First-principles data

Calculations on ScSeS [P1̄, no. 2] with DFT (r2SCAN) yield a formation enthalpy of -1.70 eV/atom.

With DFT (r2SCAN), we obtain for PdMg₂Sb [F4̄3m, no. 216] a formation enthalpy of -0.23 eV/atom.

Calculations on ScAsSe₃ [Pnma, no. 62] with hybrid DFT (HSE06) yield a calculated bandgap energy of 1.56 eV.

Calculations on the (105) surface of BaMn2Ge2 [I4/mmm] with DFT (r2SCAN) yield a surface energy of 0.86 J m-2.

With DFT (r2SCAN), we obtain for NbMo4Ge10 [I4/mmm] a formation enthalpy of -0.13 eV/atom.

With optB88-vdW, we obtain for Li2BiSbSe2S2 [R-3m] a net magnetization of 0.00 Bohr magnetons per atom.

Calculations on a Sc₃NaS₄(0001) slab [R3̄m, no. 166] with DFT (r2SCAN) yield a surface energy of 0.68 J m-2.

With rev-vdW-DF2, we obtain for beta-tin monoselenide [Cmcm, no. 63] an average volume per atom of 26.8 A^3/atom. Experimentally, SnSe (Fm-3m) has a volume of 27.27 Å³/atom (diffraction).